DFT results

Formula, Symmetry, Theory, Remark, Volume [Å³ per atom], lab value
Cs2FeF4, I4/mmm, PET-OMat-S+D3(BJ) (machine-learned potential), -, 19.8, -
HfZrTi2As2, Cmcm, r²SCAN+SOC, -, 17.5, -
BaLaPd2P2, P-3m1, GGA-PBEsol, -, 22.0, -
Ru4IrRh3Co2, C2, PET-OMat-S (machine-learned potential), -, 13.3, -
Hf3Zr3Ga2O2, Cm, SevenNet-l3i5 (machine-learned potential), doubtful: it relaxed to a cell whose proportions differ from the given one's by over 8%, 17.2, -
Sc6Sb5Te, C2/m, GGA-PBEsol, -, 24.4, -
Hf2Zr2GaSi, C2, OFR2, -, 19.1, -
InGaTe2, P3m1, r²SCAN+D3(BJ), -, 33.1, -
Mn2Fe2Pd5PtNi6, Fmmm, GGA-PBEsol, -, 12.5, -
YAgS2, P-421m, HSE06 hybrid DFT, -, 21.9, -
CsTiTeSe, Cc, HSE06 hybrid DFT, -, 40.3, -
VMoCu10, C2/m, MACE-MPA-0 (machine-learned potential), -, 12.7, -
Pb4Cd2Te5Se, C2/m, PET-MAD-S 1.6 (machine-learned potential), -, 32.0, -
RbSn2Br5, I4/mcm, r2SCAN meta-GGA, -, 33.7, -
4H-SiC, -, r2SCAN meta-GGA, -, 10.3, SiC (R3m): volume = 10.36 Å³/atom (diffraction)
Sr2SiF8, C2/m, GGA-PBEsol, -, 14.1, -
Sc2Ag2Cr3WO16, P-4m2, GGA-PBEsol, -, 12.5, -
CdScBi, P4/nmm, GGA-PBEsol, -, 25.3, -
K2Cu2Si3C, I4mm, HSE06 hybrid DFT, -, 35.8, -
LaZn3Al, I4mm, r2SCAN meta-GGA, -, 19.7, -
Sr4Ca4SiGe3, I4mm, SevenNet-l3i5 (machine-learned potential), -, 32.1, -
K2SrCdBi2, P-4m2, PET-OMAD-S (machine-learned potential), -, 37.3, -
BaZrF6, Cmme, GGA-PBEsol, -, 14.8, "volume = 15.02 Å³/atom (293 K, diffraction)"
Co4PtNi8, C2/m, SevenNet-0 (machine-learned potential), -, 11.3, -
Fe4Cu2AlGa5, I4/mmm, GGA-PBEsol, -, 12.2, -
Ta3Ag2, Fmmm, vdW-DF3-opt1, -, 17.3, -
LiAgUF8, I-4m2, GGA-PBEsol, -, 14.6, -
SbH4I, P4/nmm, PET-OMAD-S+D3(BJ) (machine-learned potential), -, 15.2, -
Ta3NbNi12, Immm, GGA-PBEsol, -, 11.9, -
Nb2TaW6, C2/m, PET-OMat-S (machine-learned potential), -, 16.8, -
MgLaPd, P-62m, GGA-PBEsol, -, 23.1, -
NbMnAs, P-62m, r2SCAN meta-GGA, not the ground state; doubtful, 15.4, -